LiMoO<sub>2</sub>(PO<sub>4</sub>) (P1)
functional: r2SCAN
theoretical band gap: 3.0 eV

CsP<sub>4</sub>N<sub>7</sub> (Pnma)
functional: r2SCAN+rVV10
theoretical band gap: 4.4 eV

perovskite bismuth indate (Pna2<sub>1</sub>)
functional: r2SCAN
theoretical band gap: 3.5 eV

lead diiodide (Pmma)
functional: HSE06
theoretical band gap: 2.5 eV
experiment: PbI2 (P-3m1): band gap 2.32 eV (298 K, direct)

Sr<sub>2</sub>H<sub>3</sub>I (P-3m1)
functional: r2SCAN+rVV10
theoretical band gap: 2.6 eV

Cs3YSb2O6 (P-3m1)
functional: HSE06
theoretical band gap: 3.8 eV

delafossite-type copper tantalum nitride
functional: HSE06
theoretical band gap: 1.5 eV
experiment: band gap 1.5 eV (delafossite, powder, diffuse reflectance)

cotunnite-type thorium(IV) sulfide
functional: r2SCAN
theoretical band gap: 1.4 eV

Na<sub>2</sub>SrCdSb<sub>2</sub> (Pmc2<sub>1</sub>)
functional: HSE06
theoretical band gap: 0.8 eV

K<sub>3</sub>GeO<sub>3</sub>(NH<sub>2</sub>) (P-1)
functional: G0W0 with spin-orbit coupling
theoretical band gap: 6.2 eV

cubic perovskite barium tin oxide
functional: DD-r2SCANH with spin-orbit coupling
theoretical band gap: 3.7 eV
experiment: band gap 3.1 eV (perovskite)

Sr<sub>2</sub>HfSnO<sub>6</sub> (R-3)
functional: DD-r2SCANH with spin-orbit coupling
theoretical band gap: 7.2 eV

RbAu4HgP2 (I4/mmm)
functional: r2SCAN
theoretical band gap: 0.0 eV

ScNi<sub>2</sub>Si<sub>2</sub> (I4/mmm)
functional: r2SCAN
theoretical band gap: 0.0 eV

CdZrTeO6 (P312)
functional: r2SCAN
theoretical band gap: 2.6 eV

Cu<sub>3</sub>In<sub>3</sub>Se<sub>4</sub>Br<sub>4</sub> (P-4)
functional: HSE06
theoretical band gap: 1.4 eV

Ti<sub>2</sub>V<sub>3</sub>Ga<sub>3</sub> (I4/m)
functional: r2SCAN
theoretical band gap: 0.0 eV

CaMgBr4 (R-3m)
functional: HSE06
theoretical band gap: 5.4 eV

thallium(I) triiodide (C2/m)
functional: HSE06
theoretical band gap: 1.4 eV

SiOTe (Cmc21)
functional: HSE06
theoretical band gap: 2.8 eV

CsBi2ClF6 (Pnnm)
functional: HSE06
theoretical band gap: 5.6 eV

Pt<sub>12</sub>ZnGa<sub>3</sub> (Im-3m)
functional: PBEsol
theoretical band gap: 0.0 eV

ScIn3Cl6 (P21/c)
functional: HSE06
theoretical band gap: 3.2 eV

Na<sub>2</sub>BaUOS<sub>4</sub> (P4/mmm)
functional: HSE06
theoretical band gap: 1.1 eV

Li4WO5 (P-1)
functional: HSE06
theoretical band gap: 5.2 eV
experiment: band gap 4.12 eV (powder, UV-Vis diffuse reflectance)

Ba2AgGa (Amm2)
functional: r2SCAN
theoretical band gap: 0.0 eV

Y<sub>2</sub>TiSiO<sub>7</sub> (Pm)
functional: r2SCAN
theoretical band gap: 4.4 eV

potassium cyanate (Amm2)
functional: HSE06
theoretical band gap: 5.7 eV

tellurium dichloride (C2)
functional: HSE06
theoretical band gap: 0.8 eV

KNaLuF5 (P-1)
functional: HSE06
theoretical band gap: 8.7 eV

tin(II) bromide iodide (Pnma)
functional: HSE06
theoretical band gap: 3.0 eV

HgGa<sub>2</sub>Se<sub>2</sub> (P-6m2)
functional: r2SCAN+rVV10
theoretical band gap: 1.4 eV